DFT results

SrZn2P2 [I4/mmm], (100) surface, 11.7 Å film by DFT (r2SCAN) → VBM depth below vacuum 3.9 eV; vs measured: SrZn2P2 (P-3m1): ionisation energy = 5 eV (powder, photoelectron yield spectroscopy)
Ba2Se3S [P1] by DFT (PBEsol) → bulk modulus B0 37 GPa
Ta-Cu-Al compound TaCu2Al [P4/mmm, No. 123], (1 1 0)-oriented surface, film thickness 8.1 Å by hybrid DFT (HSE06) → electron work function 4.4 eV
L21 MnCo2Sn, Ga_Sn defect, 1 in every 8 substituted by PBEsol+DMFT → largest screened d-shell local moment in the paramagnetic phase 3.587 μB, largest unscreened (instantaneous) d-shell local moment 3.730 μB
TaWCr2 [Fm-3m], neutral Cr vacancy, 32-atom cell by DFT (r2SCAN) → average DOS within approximately ±0.4 eV of the Fermi level 0.701 states/eV per atom
CaMgTi2O6 (calcium magnesium titanium oxide) [R3, No. 146], neutral V_O defect (4-fold site), 40 atoms/cell by hybrid DFT (HSE06) → theoretical largest gap near EF 3.347 eV, theoretical HOMO-LUMO energy gap ΔEHL 1.798 eV
aluminum arsenate (AlAsO4) [Cmmm, No. 65], N_O defect (next to 2 Al and 1 As), 1 in every 32 substituted by r2SCAN+rVV10 → theoretical largest gap near EF 1.834 eV, theoretical HOMO-LUMO energy gap ΔEHL 1.834 eV
Mg2Cd3S3Te2 [R3m, No. 160] by hybrid DFT (HSE06) → theoretical direct band gap 1.020 eV
Ca2MoO5 (calcium molybdenum oxide) [C2, No. 5], (1 0 0)-oriented surface, film thickness 8.6 Å by hybrid DFT (HSE06) → surface energy per unit area 1.0 J/m2
TaPtSe5 (tantalum platinum selenide) [Cmcm, No. 63], sheet, 2 monolayers by r2SCAN+D3(BJ) → mean nearest-neighbour distance 2.528 angstrom, geometric thickness (center to center of the outermost atoms) 10.34 angstrom, average spacing between neighboring layers 6.308 angstrom
Mg3Ni4P4 [C2/m], neutral B interstitial, 33-atom cell by DFT (r2SCAN) → maximum host-atom displacement 0.568 angstrom
Hf2ZnC (hafnium zinc carbide) [Cmcm, No. 63] by DFT (PBEsol) → bulk modulus B0 148 GPa
BaMgY2O5 (barium magnesium yttrium oxide) [Immm, No. 71], (1 0 0)-oriented surface, film thickness 7.5 Å by DFT (LDA) → VBM depth below vacuum 4.4 eV
InGa2AlSe6 (indium gallium aluminum selenide) [C2/c, No. 15], (0 0 1)-oriented surface, film thickness 13.0 Å by DFT (r2SCAN) → mean nearest-neighbour distance 2.415 angstrom, distance between the top and bottom atomic planes of the slab 12.55 angstrom, min. internuclear distance 2.300 angstrom
Co-Ni compound CoNi2 [Immm, No. 71], (0 0 1)-oriented surface, film thickness 14.7 Å by DFT (LDA) → magnetization M 1.0 μB/atom
Ta2W2S7Te [P1], neutral S vacancy (site 2 of 7), 24-atom cell by rVV10 (remark: doubtful: it relaxed to a cell whose proportions differ from the given one's by over 8%) → average DOS within approximately ±0.4 eV of the Fermi level 0.500 states/eV per atom